We ran r2SCAN on BeCd6Se5Te2 (R3m) and found that its volume per atom is 28.9 Å³/atom.

When Bi₄Br₂Ru (I4/m, No. 87) (+3% biaxial strain in the (110) plane) is calculated with r²SCAN+D3(BJ) (remark: doubtful: the cells may differ in a second way, such as a distortion that only some of them made, so their differences needn't come from the stated change), the orientationally averaged effective hole mass (harmonic average) is 0.856 m₀, the strain energy is 5.847 meV per atom and the average in-plane stress (tensile positive) is 1.238 GPa.

We ran PBEsol on Fe₄GaOs₂Sn (Amm2, No. 38) and found that its formation enthalpy is 0.14 eV per atom.

When 3R-niobium disulfide (+3% uniaxial strain along [11-20], other dimensions held) is calculated with r²SCAN+D3(BJ), the ⟨d_NN⟩ is 2.474 Å, the shortest S nearest-neighbour distance is 2.472 Å and the longest S bond length in the first coordination shell is 2.491 Å.

We ran PBEsol on Cl₆In₂KY (R3, No. 146) (R3 order with 100% unlike pairs) and found that its volume per atom is 31.6 Å³/atom.

When MoSe₇TeW₃ (P3m1, No. 156) is calculated with rVV10, the orientationally averaged effective hole mass (harmonic average) is 1.284 m₀.

When SnMoSe4 (Cm) (at 8 GPa) is calculated with r²SCAN+rVV10, the volume per atom is 20.5 Å³/atom.

When C₁₀H₆As₄S₄ (Fmmm, No. 69) is calculated with rVV10 (remark: without LO-TO splitting), the top zone-centre optical mode is 3087 1/cm.

We ran r²SCAN+rVV10 on tin ditelluride (P6₃mc, No. 186) and found that its D_calc is 6.515 g/cc, its ⟨d_NN⟩ is 2.971 Å, its a-axis lattice constant is 4.162 Å, its c is 12.71 Å and its mean bond length between the Sn site and its 6 nearest neighbours is 2.974 Å.

We ran rev-vdW-DF2 on boron nitride (P-6m2, No. 187) (+3% uniaxial strain along [1-100]) (remark: doubtful) and found that its orientationally averaged effective hole mass (harmonic average) is 1.306 m₀.

When Mo₃S₈V (P-6m2, No. 187) is calculated with rev-vdW-DF2, the calculated electronic band gap is 0.00 eV.

We ran HSE06 on Pb2ZnSnTe4 (P4/mmm) and found that its DOS within ~0.2 eV of E_F is 0.065 states/eV per atom.

When SrPdCl6 (R-3) is calculated with PBEsol, the calculated smallest direct gap is 1.322 eV.

When In₂MgO₆Si (R-3, No. 148) (on the lattice of MgY2SiO6) is calculated with optB88-vdW, the electron effective mass is 0.29 m₀.

We ran HSE06 on Al₂As₂In₃Sb₃ (Cm, No. 8) (-2% biaxial strain in the (001) plane) and found that its calculated electronic band gap is 0.85 eV.

We ran EAM (force field) on Ag₈Al (I4/mmm, No. 139) and found that its min. optical phonon freq. at Γ (imag. as negative) is 89.49 1/cm.

We ran vdW-DF-cx on GeSSe (P-4m2, No. 115) (remark: doubtful: the cell is unstable against strain in DFT) and found that its elastic constant C44 is 13.82 GPa and its Hill-averaged Poisson ratio is 0.310.

When Co₄MnPd (P2/m, No. 10) is calculated with PBEsol, the DOS within ~0.2 eV of E_F is 0.914 states/eV per atom, the spin polarization P close to the Fermi level is -44.01 % and the highest spin magnetic moment among all atomic sites is 3.048 μ_B.

We ran OFR2 on FeGaPdRh (F-43m, No. 216) and found that its volume per atom is 13.5 Å³/atom.

We ran HSE06+BSE on KAuS2O8 (P-1) and found that its E_b (lowest direct exciton) is 2.475 eV, its lowest dipole-allowed exciton energy is 2.722 eV and its photon energy at which the absorption coefficient reaches 10 μm⁻¹ is 2.570 eV.

When CaF₆Ni (R-3, No. 148) is calculated with PBEsol, the formation enthalpy is -2.39 eV per atom.

We ran r2SCAN on gittinsite (CaO₇Si₂Zr) and found that its volume per atom is 12.5 Å³/atom. When CaO7Si2Zr (C2) is measured, the volume is 12.38 Å³/atom (diffraction).

We ran LDA on Cs2InBr5 (P4/mmm) (on the lattice of Cs2InCl5) and found that its electron effective mass is 0.56 m₀.

When N₂NiOSr₃ (P4/mmm, No. 123) is calculated with PBEsol, the calculated electronic band gap is 0.23 eV.

We ran DD-r²SCANH on HgMgTe₃Zn (Imm2, No. 44) and found that its calculated electronic band gap is 1.61 eV.

When Sc₆SeTe (Amm2, No. 38) (+1% biaxial strain in the (001) plane) is calculated with rMS-RPBEl (remark: doubtful: the average over energy may be far from the value at the Fermi level itself, and can even change the other way), the DOS within ~0.2 eV of E_F is 1.113 states/eV per atom.

We ran r²SCAN+D3(BJ) on Hf2Zr3Se4Te6 (Cm) (-4.5% uniaxial strain along [100]) and found that its volume per atom is 28.4 Å³/atom.

When BaSrPb2Se4 (P2/m) is calculated with r2SCAN, the mean bond length between the Pb site and its 6 nearest neighbours is 3.138 Å.

We ran revPBE0 on LiMgNaSe₄Zr (P2/m, No. 10) (-1% uniaxial strain along [100]) and found that its calculated electronic band gap is 2.04 eV.

We ran r2SCAN on cesium tetrafluoroantimonate(III) (C2, No. 5) (on the lattice of CsAsF4) (remark: doubtful) and found that its orientationally averaged effective hole mass (harmonic average) is 3.860 m₀.

When Al₃Ni₂Ru (P-3m1, No. 164) (+0.75% biaxial strain in the (11-20) plane) is calculated with r2SCAN, the DOS within ~0.2 eV of E_F is 0.494 states/eV per atom, the strain energy is 1.509 meV per atom and the average in-plane stress (tensile positive) is 2.546 GPa.

When Co₃CuMoTa (R3m, No. 160) is calculated with LDA (remark: doubtful: the result may owe much to the strain of another method's geometry), the total magnetic moment per atom is 0.31 μ_B/atom.